Simulation summary

Q: What does DFT (PBEsol) give for SrO (P63/mmc) (remark: without LO-TO splitting)?
A: The highest optical phonon frequency at Γ is 470 cm-1.
In the lab, SrO (Fm-3m) shows a highest zone-centre phonon of 227 cm⁻¹ (infrared dielectric response).